DFT results

Task: estimate the DFT-LDA result for Nb_Ti in trigonal TiRhZn (P-3m1, trigonal) (1 in 12).
Answer: electronic density of states near the Fermi level (within about 0.4 eV) 0.605 states/eV per atom

Task: estimate the r²SCAN result for Ir_V in A15 V3Sn (1 in 24).
Answer: substitution energy -1.19 eV

Q: What does GLLB-SC give for tetragonal TlGaSe2(100) (I4/mcm, tetragonal) (8.0 Å film)?
A: The theoretical bandgap energy is 2.13 eV.
Experimentally, bulk TlGaSe2 (C2/c) has a band gap of 1.93 eV.

Q: What does HSE06+D3 give for a free-standing 2D crystal of orthorhombic Pd2S3 (Pmmn, orthorhombic) (2 layers)?
A: The conduction band minimum below the vacuum level is 4.35 eV.

Q: What does r²SCAN give for monoclinic Ag2Cu7(100) (C2/m, monoclinic) (20.8 Å film)?
A: The electronic density of states near the Fermi level (within about 0.2 eV) is 0.274 states/eV per atom.

Task: estimate the DFT-LDA result for Mo substituting for Ta in Mg2TaN3 (C2/m) (1 in 6) (remark: doubtful: it includes the strain energy of another functional's geometry).
Answer: substitution energy 3.04 eV

Task: estimate the PET-MAD-S 1.6 (machine-learned potential) result for neutral Vac_P in hexagonal Ti6BP2 (P-62m, hexagonal) (27-atom cell, from the pure elements).
Answer: E_form 4.90 eV

Task: estimate the GGA-PBEsol result for neutral Vac_Pd (site 3 of 5) in tetragonal NbPd14Zn (P4/mmm, tetragonal) (32-atom cell).
Answer: electronic density of states near the Fermi level (within about 0.4 eV) 1.029 states/eV per atom

Task: estimate the HSE result for the (11-20) surface of TaVN (P3m1) (6.0 Å film).
Answer: theoretical bandgap energy 0.00 eV

Task: estimate the r²SCAN result for rhombohedral Ru2Ni3Cu2(11-20) (R3m, rhombohedral) (6.4 Å film) (remark: doubtful).
Answer: work function Φ 4.47 eV

Task: estimate the GGA-PBEsol result for VCo3Ni4 (I4/mmm) (remark: without LO-TO splitting).
Answer: top zone-centre optical mode 284 1/cm

Task: estimate the GGA-PBEsol result for RbAgF2 (R-3m) (remark: without LO-TO splitting).
Answer: top zone-centre optical mode 482 1/cm

Q: What does HSE give for neutral La_Zr in tetragonal La2Zr2O5Te2 (I4/mmm, tetragonal) (33-atom cell)?
A: The theoretical max. energy gap near EF is 1.697 eV and the theoretical gap between the highest occupied and lowest unoccupied levels is 0.000 eV.

Q: What does optB88-vdW give for trigonal InGa2N2As(11-20) (P3m1, trigonal) (7.1 Å film) (remark: doubtful: it includes the strain energy of another functional's geometry)?
A: The E_surf is 0.71 J/m².

Task: estimate the r²SCAN result for tetragonal HfTiZnGa(100) (I-4m2, tetragonal) (8.2 Å film).
Answer: work function Φ 4.04 eV

Q: What does PBEsol+DMFT give for Ge_Ga in L12 Fe3Ga (Pm-3m, cubic) (1 in 8)?
A: The long-time d-shell moment in the paramagnet (maximum over sites) is 1.764 μ_B and the largest unscreened (instantaneous) d-shell local moment is 2.317 μ_B.

Q: What does mBEEF give for Mg_Ag in tetragonal AgCu8 (I4/mmm, tetragonal) (1 in 5) (remark: doubtful: it includes the strain energy of another functional's geometry)?
A: The substitution energy is -0.93 eV.

Task: estimate the HSE result for a neutral Li interstitial in Pb3SnSe4 (I4/mmm) (32-atom cell).
Answer: theoretical gap between the highest occupied and lowest unoccupied levels 0.000 eV

Task: estimate the r²SCAN result for W_Hf in trigonal ScHf2B6 (P-31m, trigonal) (1 in 12) (remark: doubtful).
Answer: reflectance at 589 nm 45.93 % and k (589 nm) 2.266

Task: estimate the optB88-vdW result for the (100) surface of Ag8Cu (P-1) (9.4 Å film).
Answer: electronic density of states near the Fermi level (within about 0.2 eV) 0.264 states/eV per atom

Task: estimate the GAM result for monoclinic Ti3Co3Ni2Al2 (C2/m, monoclinic).
Answer: electronic density of states near the Fermi level (within about 0.4 eV) 0.870 states/eV per atom

Task: estimate the HSE result for orthorhombic LaIrIn2(001) (Cmcm, orthorhombic) (16.3 Å film).
Answer: electronic density of states near the Fermi level (within about 0.2 eV) 0.465 states/eV per atom

Task: estimate the r²SCAN0 result for tetragonal CaPb4S5 (I4/m, tetragonal).
Answer: theoretical max. energy gap near EF 2.465 eV and theoretical gap between the highest occupied and lowest unoccupied levels 2.465 eV

Q: What does r²SCAN give for the (110) surface of BaLa3 (P4/mmm) (7.9 Å film)?
A: The electronic density of states near the Fermi level (within about 0.2 eV) is 1.661 states/eV per atom.

Q: What does r²SCAN give for Ti_Ge (site 1 of 2) in orthorhombic GeS2 (Fdd2, orthorhombic) (1 in 12)?
A: The substitution energy is -2.35 eV.

Task: estimate the rVV10 result for monoclinic MoVS4 (Cm, monoclinic).
Answer: average volume per atom 17.9 A^3/atom

Q: What does GGA-PBEsol give for the (100) surface of Si (P21/m) (14.2 Å film, hydrogen-capped)?
A: The theoretical minimum direct band gap is 0.759 eV.
Measurements on bulk Si (Fd-3m) find a smallest direct gap of 3.37 eV (0 K, at Gamma point).

Q: What does HSE give for In_Ge (site 3 of 4) in tetragonal ordered Ge0.7Si0.3 (I-4m2, tetragonal) (1 in 21) (remark: doubtful: the k-mesh, or the interpolation on it, may be too coarse)?
A: The theoretical max. energy gap near EF is 0.592 eV.

Task: estimate the optPBE-vdW result for the (110) surface of Ba2Sr6Ca (C2/m) (10.8 Å film) (remark: doubtful: it includes the strain energy of another functional's geometry).
Answer: E_surf 0.43 J/m²

Task: estimate the PET-OMAD-S (machine-learned potential) result for cubic LaYAgAl (F-43m, cubic).
Answer: ΔEf -0.34 eV per atom

Task: estimate the r²SCAN result for ZrNi2Si2 (I4/mmm).
Answer: unit-cell parameter a 3.750 angstrom and unit-cell edge length c 9.641 angstrom
As measured, it has a = 3.75, c = 9.68 Å (diffraction).

Q: What does HSE give for monoclinic CaYO2Cl(010) (C2/m, monoclinic) (7.9 Å film)?
A: The conduction band minimum below the vacuum level is 1.29 eV.